Computed values

Compound, Symmetry, System, Method, Remark, Result, experimental value
Gd3YO6, Ia-3, -, "HSE06, on the structure from r2SCAN, of the electrons alone, at long wavelengths", -, HSE06 birefringence 0.000; refractive index n (HSE06) 1.921, -
CuZn3InS5, "C2221, no. 20", -, r2SCAN+rVV10, -, calculated density 4.45 g/cm^3; E_compound − E_competing phases 4 meV atom⁻¹; E_coh per atom 3.55 eV atom⁻¹, -
Ba3IrO7, "P4/mbm, no. 127", -, DFT-r2SCAN, -, absorption length at 30.4 nm (TDDFT) 23.6 nm; absorption length at 58.4 nm (TDDFT) 5.3 nm; TDDFT reflectance at 30.4 nm 1.28 %; TDDFT reflectance at 58.4 nm 14.2 %, -
LaRhF6, R-3, (01-15) surface, DFT-r2SCAN, may be polar, E_surf 0.84 J/m², -
zircon-type HfSiO4, -, -, r2SCANh, -, average volume per atom 10.7 Å³ per atom, volume 10.73 Å³/atom (diffraction)
Ca3CdS4, P-43m, -, DFT-r2SCAN, -, compression modulus 45 GPa, -
NiGeTeO6, "P312, no. 149", -, r2SCAN+U, -, calculated density 6.18 g/cm^3; E_compound − E_competing phases 19 meV atom⁻¹, -
Nb6GaC4, Cmcm, -, DFT-r2SCAN, -, rigidity modulus 138 GPa; elastic modulus 346 GPa, -
LaSnO, "P4/nmm, no. 129", -, DFT-r2SCAN, -, formation energy from the elements -2.36 eV atom⁻¹, -
TiTaAl6(113), "P4/mmm, no. 123", -, DFT-r2SCAN, -, work function φ 4.18 eV, -
K5AgI4, "I4/mmm, no. 139", -, "AMSET (r2SCAN's bands fitted to HSE06's, with spin-orbit coupling)", -, Seebeck coefficient calculated with AMSET at room temperature and a hole concentration of 10¹⁹ cm⁻³ 380 μV/K; polar optical phonon scattering rate of holes in the pure crystal at room temperature 391.2 per ps; POP share of the total hole scattering rate at room temperature (pure crystal) 91 %, -
Ga4P3N, "Amm2, no. 38", -, r2SCAN+rVV10, -, formation energy from the elements -0.37 eV atom⁻¹, -